compound; symmetry; observed; functional; result
Sr2GaSn2; C2/m; -; r²SCAN; "imaginary part of the dielectric constant due to interband transitions at 0.5 eV 37; imaginary part of the dielectric constant due to interband transitions at 0.75 eV 25; imaginary part of the dielectric constant due to interband transitions at 1 eV 18; imaginary part of the dielectric constant due to interband transitions at 1.25 eV 16; imaginary part of the dielectric constant due to interband transitions at 1.5 eV 19; imaginary part of the dielectric constant due to interband transitions at 2 eV 19"
YHf2Ga4; I4/mmm; -; r²SCAN; resistivity × MFP, worst axis 18.0 ×10⁻¹⁶ Ω m²
CaNiO(AsO4); P2_12_12_1; -; r2SCAN+U shifted to the HSE06 gap; "computed offset of the absorption onset above the band gap 0.36 eV; energy at which direct absorption first reaches 10 per micrometre 2.90 eV; direct absorption coefficient at 589 nm 0.00 per μm; theoretical maximum power conversion efficiency of a 0.5 μm thick solar cell from direct absorption 14.4 %"
Ti2NbAl5; I4/mmm; -; r²SCAN; "main component Vzz of the EFG tensor at Ti 2.84 ×10²¹ V/m²; quadrupole asymmetry parameter for titanium 0.00; absolute value of the nuclear quadrupole coupling constant of titanium 17.0 MHz; frequency of the uppermost Ti NQR line 3.64 MHz; main component Vzz of the EFG tensor at Nb -3.01 ×10²¹ V/m²; quadrupole asymmetry parameter for niobium 0.00"
CaIr2Ga2; I4/mmm; -; r²SCAN; enthalpy of formation -0.7 eV/atom
TiTe2; P6_3mc; "TiTe2 (1T, CdI2-type trigonal, P-3m1): bulk modulus = 28.6 GPa (powder, high-pressure synchrotron XRD); TiTe2 (P-3m1): density = 6.24 g/cm³"; r2SCAN+rVV10; "shear modulus G 16.5 GPa; Young's modulus 41.7 GPa; Poisson ratio (ν) 0.26; D_calc 6.03 g/cc; bulk modulus (K) 26.6 GPa; universal anisotropy factor AU 1.8"
Ba2Pd2SbAs; P-6m2; -; r2SCAN+rVV10; "main component Vzz of the EFG tensor at Ba -5.98 ×10²¹ V/m²; quadrupole asymmetry parameter for barium 0.00; absolute value of the nuclear quadrupole coupling constant of barium 34.1 MHz; frequency of the uppermost Ba NQR line 17.1 MHz; main component Vzz of the EFG tensor at Sb -14.9 ×10²¹ V/m²; quadrupole asymmetry parameter for antimony 0.00"
Sn2SF2; C2/m; -; r2SCAN+rVV10; "ratio of bulk to shear moduli (K/G) 1.56; P-wave velocity VP 2.92 km/s; transverse speed of sound 1.72 km/s; average acoustic velocity 1.90 km/s; Debye temperature θD 208 K; minimal lattice thermal conductivity (k_min) 0.48 W/(m·K)"
AgAuF5; C2/c; -; r2SCAN+rVV10 shifted to the HSE06 gap; "computed offset of the absorption onset above the band gap 0.08 eV; energy at which direct absorption first reaches 10 per micrometre 2.66 eV; direct absorption coefficient at 589 nm 0.00 per μm; theoretical maximum power conversion efficiency of a 0.5 μm thick solar cell from direct absorption 9.9 %"
Ca2LaRh2; Immm; -; r²SCAN; "ωp 3.23 eV; RMS Fermi velocity 4.67 ×10⁵ m/s; resistivity–mean free path product (ρλ) 23.7 ×10⁻¹⁶ Ω m²; plasma frequency along the direction where it is lowest 2.54 eV; maximum plasma frequency 3.97 eV; best-axis ρλ 18.5 ×10⁻¹⁶ Ω m²"
La5As4S; Immm; -; r2SCAN+rVV10; "bare conduction-electron plasma energy Ep 2.98 eV; minimum unscreened ħω_p over polarizations 2.86 eV; lowest volume plasmon energy Ep 0.94 eV; above-plasmon transparency window width 0.40 eV; solar absorptivity of the opaque material 67 %; VLT (10 nm film) 48 %"
Cs3Na3MnCl8; R-3m; -; r2SCAN+U+rVV10; "in-plane (ab) electron effective mass 0.48 m₀; electron m* (∥ c) 0.52 m₀"